{"formula": "wurtzite Si0.5Ge0.5", "case": "neutral Ge vacancy, 36-atom simulation cell, Ge-rich chemical potentials", "xc": "r2SCAN+rVV10", "remark": "doubtful: it includes the strain energy of another functional's geometry", "formation energy [eV]": 3.71}
{"formula": "BeGeAs2(11-20) slab", "sg": "R3m", "case": "5.7 Å thick film", "xc": "DFT-PBEsol", "work function [eV]": 5.34}
{"formula": "MgZnO2", "sg": "P-4m2", "xc": "HSE06@PBE", "calculated widest gap near the Fermi level [eV]": 3.742, "calculated gap between filled and empty levels [eV]": 3.742, "measured": "Mg0.5Zn0.5O (alloy): band gap = 4.5 eV (film, metastable solid solution)"}
{"formula": "ordered BiBr0.5I2.5", "sg": "Cm", "xc": "r2SCAN+D4", "calculated smallest direct gap [eV]": 2.544}
{"formula": "SnSSe", "sg": "C2/m", "case": "sheet, 3L", "xc": "HSE06@PBE", "calculated band gap [eV]": 1.42, "measured": "SnSSe (alloy, P-3m1): band gap = 1.59 eV (nanostructure, diffuse reflectance)"}
{"formula": "gold indium antimonide (Au2In3Sb)", "sg": "R3m", "case": "substitutional Ag impurity at the Au site (next to 5 In and 3 Sb), site fraction 1/8", "xc": "DFT-PBE", "density of states within about 0.4 eV of the Fermi level [states/eV per atom]": 0.364}
{"formula": "SnCoO2", "sg": "R-3m", "xc": "DFT-PBEsol", "lattice constant a [Å]": 2.969, "lattice constant c [Å]": 19.00}
{"formula": "Sc2BC2", "sg": "I4/mmm", "case": "neutral He interstitial, 25-atom cell, from the pure elements", "xc": "DFT-PBEsol", "formation energy [eV]": 1.96}
{"formula": "BaC2N2S2", "sg": "C2/c", "case": "neutral N vacancy, 28 atoms per supercell", "xc": "DFT (LDA)", "net spin moment of the cell [μB]": 1, "largest spin moment on one atom [μB]": 0.580}
{"formula": "lead tin selenide (Pb2SnSe3)", "sg": "I4/mmm", "case": "(100) surface, 6.4 Å thick film", "xc": "DFT (r2SCAN)", "mean distance to the nearest neighbour [Å]": 2.952, "distance between the film's outermost nuclei [Å]": 4.229, "shortest distance between two atoms [Å]": 2.906}
{"formula": "rhombohedral bismuth ferrite", "xc": "DFT (LDA)", "remark": "not the ground state; doubtful", "density of states within about 0.4 eV of the Fermi level [states/eV per atom]": 0.551, "spin polarisation near the Fermi level [%]": -42.27}
{"formula": "LaH2F", "sg": "P6/mmm", "case": "substitutional O impurity at the H site, 12.5% O doping", "xc": "DFT-PBEsol", "remark": "doubtful", "net spin moment of the cell [μB]": 0.125, "largest spin moment on one atom [μB]": 0.023}
{"formula": "Ir-Ni-Pt-Cu compound Ir3Ni2PtCu3", "sg": "P31m", "xc": "SCAN", "density of states within about 0.4 eV of the Fermi level [states/eV per atom]": 0.730, "spin polarisation near the Fermi level [%]": -3.01, "largest spin moment on one atom [μB]": 0.936, "energy of mixing from IrNiCu and IrPtCu in the P3m1 structure [meV/atom]": -36.40}
{"formula": "hafnium zirconium titanium nitride (Hf3ZrTi2N6)", "sg": "Pm", "xc": "DFT-PBE", "density of states within about 0.4 eV of the Fermi level [states/eV per atom]": 0.368}
{"formula": "B20 PtGa(110) slab", "case": "6.9 Å thick film", "xc": "DFT-PBEsol", "mean distance to the nearest neighbour [Å]": 2.486, "distance between the film's outermost nuclei [Å]": 5.758, "shortest distance between two atoms [Å]": 2.451}
{"formula": "TaWS3Se", "sg": "P3m1", "case": "neutral W-on-Ta antisite, 24-atom cell", "xc": "r2SCAN+D3(BJ)", "remark": "doubtful", "density of states within about 0.4 eV of the Fermi level [states/eV per atom]": 0.245}